DFT results

Sr4NiRh3O12 (space group Im-3m) by r2SCAN+U → local magnetic moment on Ni 1.70 μB, local magnetic moment on Rh 1.02 μB
Ni₃VSe₃S (space group R3m) by DFT-r2SCAN → local magnetic moment on Ni 0.73 μB, local magnetic moment on V 0.05 μB, local magnetic moment on Se 0.09 μB, local magnetic moment on S 0.08 μB
In₂PuO₆ (space group P4₂/mnm) by r2SCAN+U → local magnetic moment on Pu 2.23 μB
Ca₂MgCr₂O₈·2H₂O (space group P1̄) by r2SCAN+U → local magnetic moment on Cr 0.77 μB
YbYGe₂O₇ (space group C2) by DFT-r2SCAN → local magnetic moment on Yb 0.95 μB
La₃Ni₂Pt₇ (space group R3̄m) by DFT-r2SCAN → local magnetic moment on Ni 0.59 μB
Co3Ni12Rh (space group P4/mmm) by DFT-r2SCAN → local magnetic moment on Rh 0.77 μB
Ta₄FeC₂ (space group Cmcm) by DFT-r2SCAN → local magnetic moment on Fe 1.67 μB
Tl₆MnNbS₈ (space group P4̄3m) by r2SCAN+rVV10 → local magnetic moment on Mn 1.91 μB
Ti2RhCu3 (space group Fddd) by DFT-r2SCAN → local magnetic moment on Ti 0.31 μB, local magnetic moment on Rh -0.05 μB
Sr₃CrP₃ (space group Cmce) by r2SCAN+rVV10 → local magnetic moment on Cr 2.70 μB
Cs3Eu2Cl7 (space group I4/mmm) by r2SCAN+rVV10 → local magnetic moment on Eu 6.83 μB
KLi₄Pd₃F₁₂ (space group Im3̄) by DFT-r2SCAN → local magnetic moment on Pd 0.21 μB
Mn₂VGa (space group P4/mmm) by DFT-r2SCAN → local magnetic moment on Mn 3.41 μB, local magnetic moment on V -2.00 μB, local magnetic moment on Ga -0.12 μB; vs observed: Mn2VGa (Fm-3m): ordered moment = -1.28 μB (for Mn, 295 K, neutron diffraction at room temperature), ordered moment = 0.7 μB (for V, with roughly 8% anti-site disorder, at 6 K, by neutron diffraction)
SrLa₂Mn₂O₇ (space group I4/mmm) by r2SCAN+U → local magnetic moment on Mn 3.45 μB
Nb₄FeSi₃ (space group I4/mcm) by DFT-r2SCAN → local magnetic moment on Fe 2.64 μB
VCoNiZn (space group P4mm) by DFT-r2SCAN → local magnetic moment on V 0.48 μB, local magnetic moment on Co 1.32 μB, local magnetic moment on Ni 0.39 μB
Ba₄CaCu₂Cr₄F₂₈ (space group C2) by r2SCAN+U → local magnetic moment on Cu -0.88 μB
TiHg₂Cd (space group P4/mmm) by DFT-r2SCAN → local magnetic moment on Ti 1.28 μB
CoNi₅ (space group Cmmm) by DFT-r2SCAN → local magnetic moment on Co 2.00 μB
Li4NiSeO6 (space group C2) by r2SCAN+U → local magnetic moment on Ni 1.68 μB
Tl2HgPaBr6 (space group P1) by r2SCAN+rVV10 → local magnetic moment on Pa 0.96 μB
Ba2Zn5In3 (space group P-4m2) by DFT-r2SCAN → local magnetic moment on Ba 0.04 μB
MnAu₇ (space group I4/mmm) by DFT-r2SCAN → local magnetic moment on Mn 4.35 μB
Tl₃Np₂TiS₆ (space group C2/m) by DFT-r2SCAN → local magnetic moment on Np 3.60 μB, local magnetic moment on Ti 0.90 μB
Y2Ta2GeSi (space group P4mm) by DFT-r2SCAN → local magnetic moment on Ta 0.04 μB
PaHSeCl (space group R3m) by r2SCAN+rVV10 → local magnetic moment on Pa 0.73 μB, local magnetic moment on Se -0.04 μB
CuZnNiF₆ (space group P4₂nm) by r2SCAN+U → local magnetic moment on Cu -0.82 μB, local magnetic moment on Ni 1.74 μB
Yb₃TlN (space group Pm3̄m) by DFT-r2SCAN → local magnetic moment on Yb 0.42 μB, local magnetic moment on Tl 0.11 μB
TiFe₁₄Ga (space group Cmmm) by DFT-r2SCAN → local magnetic moment on Ti -1.04 μB, local magnetic moment on Ga -0.11 μB
In₅Np₂Cl₁₂ (space group C2/m) by r2SCAN+U → local magnetic moment on Np 3.73 μB
Mn₂OF₃ (space group Imma) by r2SCAN+U → local magnetic moment on O -0.05 μB